We ran DFT (r2SCAN) on orthorhombic Sc3CuSi2 in Pnma and found that its magnetization M is 0.00 μ_B/atom. When orthorhombic Bi2GeO5 in Cmc21 is calculated with DFT (r2SCAN), the magnetization M is 0.00 μ_B/atom. When HfNi2Al5 in I4/mmm is calculated with DFT (r2SCAN), the magnetization M is 0.00 μ_B/atom. We ran DFT (r2SCAN) on trigonal CaMg5Sb4 in P-3m1 and found that its magnetization M is 0.00 μ_B/atom. When AlF3 in P4/nmm is calculated with DFT (r2SCAN), the magnetization M is 0.00 μ_B/atom. When hexagonal Hf3Pd2In3 in P-62m is calculated with DFT (r2SCAN), the magnetization M is 0.00 μ_B/atom. We ran DFT (r2SCAN) on hexagonal BaAlGe in P-6m2 and found that its magnetization M is 0.00 μ_B/atom. When tetragonal ordered Cu3Ta0.5Nb0.5Te4 in P-4m2 is calculated with DFT (r2SCAN), the magnetization M is 0.00 μ_B/atom. We ran DFT (r2SCAN) on tetragonal Hf3GeO8 in I-42m and found that its magnetization M is 0.00 μ_B/atom. When orthorhombic Y2TiSnO7 in Imma is calculated with DFT (r2SCAN), the magnetization M is 0.00 μ_B/atom. When tetragonal B2AsP in I-42d is calculated with r2SCAN+rVV10, the magnetization M is 0.00 μ_B/atom. We ran DFT (r2SCAN) on Mn4FeGa3 in P-31m (remark: the magnetic order is undecided) and found that its magnetization M is 1.98 μ_B/atom. We ran DFT (r2SCAN) on cubic La3MgN in Pm-3m and found that its magnetization M is 0.00 μ_B/atom. We ran DFT (r2SCAN) on rocksalt cerium monoantimonide (remark: the magnetic order is undecided) and found that its magnetization M is 0.00 μ_B/atom. Experimentally, it has a saturation moment per atom of 1 μB (field-aligned paramagnetic phase above the 1/3 plateau, single crystal, SQUID magnetometry). When tetragonal MoZnAl2 in I-4m2 is calculated with DFT (r2SCAN), the magnetization M is 0.00 μ_B/atom. We ran DFT (r2SCAN) on orthorhombic VRh2 in Cmcm and found that its magnetization M is 0.17 μ_B/atom. When double perovskite tricalcium tungstate is calculated with DFT (r2SCAN), the magnetization M is 0.00 μ_B/atom. We ran DFT (r2SCAN) on Sc3ReO in C2/m and found that its magnetization M is 0.00 μ_B/atom. When rhombohedral Sc5Zr3N8 in R-3m is calculated with DFT (r2SCAN), the magnetization M is 0.00 μ_B/atom. When cubic La3BiO6 in Ia-3 is calculated with DFT (r2SCAN), the magnetization M is 0.00 μ_B/atom. When Sc2Ti4O9 in P-3c1 is calculated with DFT (r2SCAN) (remark: the magnetic order is undecided), the magnetization M is 0.14 μ_B/atom. We ran DFT (r2SCAN) on Sc5Si3 in P63/mcm and found that its magnetization M is 0.00 μ_B/atom. When rhombohedral Ba3Ta2O8 in R-3m is calculated with DFT (r2SCAN), the magnetization M is 0.00 μ_B/atom. We ran DFT (r2SCAN) on cubic Zr2IrZn in Fm-3m and found that its magnetization M is 0.00 μ_B/atom. When orthorhombic lanthanum monosilicide in Cmcm is calculated with DFT (r2SCAN) (remark: the magnetic order is undecided), the magnetization M is 0.07 μ_B/atom. When rhombohedral Zr2B in R-3m is calculated with DFT (r2SCAN), the magnetization M is 0.00 μ_B/atom. We ran DFT (r2SCAN) on trigonal Ca2Ga2Se2S3 in P-3m1 and found that its magnetization M is 0.00 μ_B/atom. When hexagonal Ta4GaC3 in P63/mmc is calculated with DFT (r2SCAN), the magnetization M is 0.00 μ_B/atom. We ran DFT (r2SCAN) on monoclinic FeSbTe in P21/c and found that its magnetization M is 0.00 μ_B/atom. When tetragonal trinickel phosphide is calculated with DFT (r2SCAN), the magnetization M is 0.00 μ_B/atom. When cubic double perovskite barium yttrium niobate is calculated with DFT (r2SCAN), the magnetization M is 0.00 μ_B/atom. We ran DFT (r2SCAN) on tetragonal ordered CuGa0.5Al0.5S2 in I-4 and found that its magnetization M is 0.00 μ_B/atom.